Computed values

Calculations on wurtzite AlP [No. 186] with DD-RSH-CAM yield a calculated minimum vertical band gap of 3.252 eV. When AlP (F-43m) is measured, the smallest direct gap is 3.56 eV (300 K). With HSE06, we obtain for tetragonal SnCd<sub>4</sub>Se<sub>5</sub> [No. 82] a mass per unit volume of 5.207 g/cc, an average nearest-neighbor distance ⟨d<sub>NN</sub>⟩ of 2.691 Å, an a of 9.883 Å, a c-axis lattice parameter of 6.290 Å and an average of the 4 shortest interatomic distances from the Sn site of 2.897 Å. With HSE06, we obtain for Sr2MgZn [P4mm] an E<sub>form</sub> of -0.02 eV per atom. With HSEsol, we obtain for Zr2CuGe [P4/mmm] (remark: without LO-TO splitting) a highest-frequency Γ mode without LO–TO splitting of 271 cm^-1. With r2SCAN+D3(BJ), we obtain for hexagonal AgCN [No. 183] a harmonic mean of the directional hole effective masses of 1.262 m_0. With r2SCAN, we obtain for tetragonal Ca<sub>10</sub>CuAg [No. 139] a volume per atom of 36.1 A^3/atom. Calculations on tetragonal NaCuC<sub>2</sub> [No. 123] (biaxially strained by +2% in the (110) plane) with r2SCAN+D4 yield a volume per atom of 17.4 A^3/atom. Calculations on tetragonal MoZn<sub>2</sub>Al [No. 123] (shear strain of +1.5% between the [100] and [001] directions) with OFR2 yield an electronic density of states near the Fermi level (within about 0.2 eV) of 0.613 states/eV per atom, an average Fermi velocity of 3.476 10⁵ m/s, an energy difference ΔE with respect to the unstrained lattice of 1.076 meV/atom and a shearing stress of 1.587 GPa. Calculations on WPtCu [P4/nmm] with r2SCAN yield a volume per atom of 14.2 A^3/atom. With PBEsol, we obtain for tetragonal Rh<sub>6</sub>CuNiAl<sub>4</sub> [No. 139] ((100) in-plane biaxial strain of -2.25%, no out-of-plane cell relaxation) (remark: without LO-TO splitting) a highest-frequency Γ mode without LO–TO splitting of 403 cm^-1. With r2SCAN, we obtain for rhombohedral Ag<sub>3</sub>TaSSe<sub>3</sub> [No. 160] ((0001) in-plane biaxial strain of -2.25%, no out-of-plane cell relaxation) (remark: without LO-TO splitting) a highest-frequency Γ mode without LO–TO splitting of 383 cm^-1. With PBEsol, we obtain for CdMg2S2Se [R3m] (at 2 GPa) a volume per atom of 23.6 A^3/atom. Calculations on tetragonal CdAs<sub>2</sub> [No. 98] (-0.8% strain applied along the [110] axis) with r2SCAN (remark: without LO-TO splitting) yield a highest-frequency Γ mode without LO–TO splitting of 256 cm^-1. Calculations on CaAgSi3 [I4mm] with WC yield an E<sub>form</sub> of -0.24 eV per atom. Calculations on orthorhombic SrAl<sub>2</sub>Te<sub>2</sub>Se<sub>2</sub> [No. 30] with r2SCAN+D4 yield a calculated band gap E<sub>g</sub> of 2.65 eV. With evGW0@r2SCAN, we obtain for monoclinic Li<sub>2</sub>ZrSe<sub>3</sub> [No. 12] a calculated band gap E<sub>g</sub> of 2.04 eV. With HSE12, we obtain for post-perovskite MgGeO<sub>3</sub> [No. 63] a calculated band gap E<sub>g</sub> of 5.28 eV. When MgGeO3 (Pbca) is measured, the optical gap is 5.68 eV (polycrystal, 295 K, diffuse reflectance). With r2SCAN, we obtain for orthorhombic CaSO<sub>2</sub> [No. 41] an E<sub>form</sub> of -1.98 eV per atom. With r2SCAN+rVV10, we obtain for monoclinic H<sub>2</sub>Pb<sub>2</sub>SOI<sub>2</sub> [No. 8] (remark: doubtful: the cell and its end members may not have kept one structure) a formation energy referenced to the C2/m phases of HPbOI and HPbSI of 51.56 meV/atom. With r2SCAN, we obtain for rhombohedral Ba<sub>2</sub>BiTaO<sub>6</sub> [No. 148] ((10-10) in-plane biaxial strain of +2%, no out-of-plane cell relaxation) an average nearest-neighbor distance ⟨d<sub>NN</sub>⟩ of 2.197 Å, a smallest first-neighbour distance of oxygen of 2.008 Å and a maximum first-shell bond length around oxygen of 2.013 Å. Calculations on Sr3AsBr3 [Pm-3m] with PBEsol yield a lowest q = 0 optical phonon frequency ν<sub>opt</sub> (minus sign if imaginary) of 30.77 cm^-1, a one-third of the trace of the high-frequency dielectric tensor of 5.056, an average κ<sub>L</sub> at 300 K of 1.868 W m-1 K-1, an average κ<sub>L</sub> at 300 K (isotopically pure) of 1.875 W m-1 K-1, a long-wavelength index of refraction (isotropic average) of 2.248 and a refractive index difference n<sub>e</sub> − n<sub>o</sub> of 0.000. Calculations on PtCuGa [P63/mmc] with HSE06 yield a calculated band gap E<sub>g</sub> of 0.00 eV. With BLYP, we obtain for orthorhombic Zr<sub>2</sub>TiCu<sub>2</sub>In<sub>3</sub> [No. 38] an electronic density of states near the Fermi level (within about 0.2 eV) of 0.766 states/eV per atom, a spin polarization near the Fermi level of -14.35 % and a maximum atom-resolved spin moment of 0.377 μB. With r2SCAN, we obtain for K2ZrTeO6 [Fm-3m] (remark: without LO-TO splitting) a highest-frequency Γ mode without LO–TO splitting of 838 cm^-1.